DFT results

Task: estimate the HSE06 result for Cs₂AuBi (#67).
Answer: calculated direct band gap 1.45 eV

Task: estimate the r2SCAN+U result for PbCuMn₂O₆ (#65).
Answer: density 7.23 g/cm3 and D(E_F) 0.303 per eV per atom

Task: estimate the r2SCAN+U result for MnRu2O6 (P-31m).
Answer: average volume per atom 10.8 Å³/atom

Task: estimate the r2SCANh result for ScAlAs₂ (#122).
Answer: calculated direct band gap 2.32 eV, density 3.62 g/cm3 and formation energy with respect to competing phases 309 meV per atom

Task: estimate the r2SCAN+U result for RbCoF₅ (#83).
Answer: heat of formation -2.19 eV per atom

Task: estimate the HSE06+D3 result for BiCdO₂Cl (#107).
Answer: magnetic moment 0.00 μB/atom

Task: estimate the PBE result for SmMgZn₄ (#216).
Answer: compression modulus 63 GPa

Task: estimate the r²SCAN result for Tl₂CuBeF₆ (#63).
Answer: average volume per atom 15.6 Å³/atom

Q: What does PBEsol give for YCr₄Fe₈ (#139)?
A: The magnetic moment is 0.68 μB/atom.

Task: estimate the a learned potential, which relaxed it where DFT didn't result for LaNb₃O₆ (#71).
Answer: MLIP equilibrium volume V_0 12.61 Å³/atom, energy of formation from structural optimisation using only a machine-learning force field -2.864 eV per atom and ΔE_hull from MLFF-only structural relaxation 94 meV per atom

Task: estimate the r²SCAN result for Cs₃SbS₄ (#217).
Answer: heat of formation -1.07 eV per atom

Q: What does r2SCAN, of the electrons alone give for CaBr₂ (#15)?
A: The optical index n is 1.717 and the Δn is 0.047.

Q: What does r²SCAN give for MnNi₄In (#186)?
A: The highest magnetic moment on any atom is 3.96 μB, the volume magnetization μ_0M is 0.90 T, the spin polarization ratio at the Fermi energy (absolute value) is 61 % and the E(lowest non-FM order) − E(FM) is 10 meV per magnetic atom.

Task: estimate the HSE06 result for BaCaPb (Pnma).
Answer: calculated direct band gap 0.65 eV, density 5.43 g/cm3 and formation energy with respect to competing phases -56 meV per atom

Q: What does HSEsol give for KMgInAs2 (I-4m2)?
A: The average volume per atom is 26.9 Å³/atom.

Q: What does r²SCAN give for RbNaIn2Te4 (P4/nbm)?
A: The average volume per atom is 34.7 Å³/atom.

Q: What does r²SCAN give for Fe₂UO₆ (#14)?
A: The density is 6.36 g/cm3, the formation energy with respect to competing phases is 42 meV per atom and the atomization energy per atom is 5.87 eV per atom.

Task: estimate the r2SCAN+rVV10 result for Ca₄CrSe₅ (#12).
Answer: calculated band gap 0.53 eV

Task: estimate the r²SCAN result for FeI₂ (#58).
Answer: average volume per atom 31.0 Å³/atom

Q: What does r2SCAN+rVV10 give for Cu(OH)F (Cc)?
A: The heat of formation is -1.27 eV per atom.

Task: estimate the HSE06 result for KLaBiScO6 (F-43m).
Answer: calculated band gap 3.90 eV

Task: estimate the PBE result for YB₂Se (#139).
Answer: heat of formation -0.67 eV per atom

Task: estimate the r2SCAN+rVV10 result for cubic Rb₂S.
Answer: average volume per atom 38.1 Å³/atom
Measurements on Rb2S (Fm-3m) find a volume of 37.31 Å³/atom (diffraction).

Q: What does HSE06 give for Ca₃VN₃ (#176)?
A: The calculated band gap is 1.68 eV.